Calculated properties

With r2SCAN+U, we obtain for monoclinic Bi7 Cu16 O32 P1 [C2] an average volume per atom of 12 Å3/atom. With DFT (r2SCAN), we obtain for monoclinic Al10 Mg1 O16 [Cm] an average volume per atom of 9 Å3/atom. With DFT (r2SCAN), we obtain for cubic Ca2 Mg1 Zn1 [Fm-3m] an average volume per atom of 28 Å3/atom. With r2SCAN+rVV10, we obtain for monoclinic B1 Cs1 Se3 [P2_1/c] an average volume per atom of 28 Å3/atom. Experiment gives B1 Cs1 Se3 (P21/c) a volume of 28.56 Å³/atom (diffraction). Calculations on monoclinic Nb12O29 with DFT (r2SCAN) yield an average volume per atom of 14 Å3/atom. When it is measured, the volume is 13.96 Å³/atom (diffraction). With DFT (r2SCAN), we obtain for tetragonal C4 Hf5 O1 [I4/m] an average volume per atom of 12 Å3/atom. Calculations on Al10Si2O19 [Cmc21] with hybrid DFT (HSE06) yield an average volume per atom of 11 Å3/atom. With DFT (r2SCAN), we obtain for cubic Ga1 Ir1 Nb6 [Pm-3] an average volume per atom of 17 Å3/atom. Calculations on BaIrZn2 [Cmcm] with DFT (r2SCAN) yield an average volume per atom of 23 Å3/atom. With r2SCAN+rVV10, we obtain for tetragonal Ga1 Ge2 Sb1 [I-42d] an average volume per atom of 26 Å3/atom. Calculations on hexagonal Al1 O1 Ti2 [P6_3/mmc] with DFT (r2SCAN) yield an average volume per atom of 13 Å3/atom. Calculations on tetragonal Ga1 Se2 Tl1 [I4/mcm] with r2SCANh yield an average volume per atom of 27 Å3/atom. When it is measured, the volume is 26.01 Å³/atom (diffraction). With DFT (r2SCAN), we obtain for Sr2Nb5O9 [P4/mmm] an average volume per atom of 13 Å3/atom. Measurements on Sr2Nb5O9 (P4/mmm) find a volume of 12.90 Å³/atom (293 K, diffraction). Calculations on CuGa3As2Se2 [P-4m2] with r2SCAN+rVV10 yield an average volume per atom of 22 Å3/atom. Calculations on orthorhombic N4 Se1 Zn3 [Pmn2_1] with DFT (r2SCAN) yield an average volume per atom of 12 Å3/atom. Calculations on monoclinic Ag1 Au1 Sn1 Te3 [P2_1/m] with r2SCAN+rVV10 yield an average volume per atom of 27 Å3/atom. Calculations on tetragonal Ag1 Gd1 Te2 [P-42_1m] with r2SCAN+rVV10 yield an average volume per atom of 30 Å3/atom. With r2SCAN+rVV10, we obtain for monoclinic Co1 La2 [C2/m] an average volume per atom of 28 Å3/atom. Calculations on CuZn2GaSe4 [I-4] with hybrid DFT (HSE06) yield an average volume per atom of 23 Å3/atom. With r2SCAN+U, we obtain for monoclinic CrSO4·3H2O [Cc] an average volume per atom of 9 Å3/atom. Experimentally, CrSO4·3H2O (Cc) has a volume of 9.34 Å³/atom (diffraction). With r2SCAN+rVV10, we obtain for TlTeF5 [Pnma] an average volume per atom of 17 Å3/atom. As measured, it has a volume of 17.93 Å³/atom (diffraction). Calculations on orthorhombic Ca1 Mg2 O6 Sc2 [Cmcm] with DFT (r2SCAN) yield an average volume per atom of 11 Å3/atom. Calculations on HfB [Cmcm] (no spin) with DFT (r2SCAN) yield an average volume per atom of 13 Å3/atom. Calculations on tetragonal Nd1 Te4 Tl1 [P4/nbm] with r2SCAN+rVV10 yield an average volume per atom of 34 Å3/atom. With DFT (r2SCAN), we obtain for GaHf4N3 [P63/mmc] an average volume per atom of 13 Å3/atom. With hybrid DFT (HSE06), we obtain for Sr15Cu8CdO24 [C2] an average volume per atom of 14 Å3/atom. Calculations on rhombohedral Al2 O6 Sr3 [R-3m] with DFT (r2SCAN) yield an average volume per atom of 15 Å3/atom. Calculations on orthorhombic Al2 O4 Pb1 [Ama2] with hybrid DFT (HSE06) yield an average volume per atom of 14 Å3/atom. In the lab, it shows a volume of 14.14 Å³/atom (diffraction). Calculations on monoclinic Al15 C8 Ga1 S8 [C2] with r2SCANh yield an average volume per atom of 15 Å3/atom. Calculations on tetragonal As1 Ca2 O12 W2 Y1 [I4_1/a] with r2SCAN+rVV10 yield an average volume per atom of 12 Å3/atom. In experiments on it, the volume is 12.41 Å³/atom (293 K, diffraction). Calculations on rhombohedral Ni1 O3 Sn1 [R-3] with hybrid DFT (HSE06) yield an average volume per atom of 11 Å3/atom. Calculations on monoclinic O28 P1 Sc8 Si7 [Cm] with DFT-PBEsol yield an average volume per atom of 12 Å3/atom.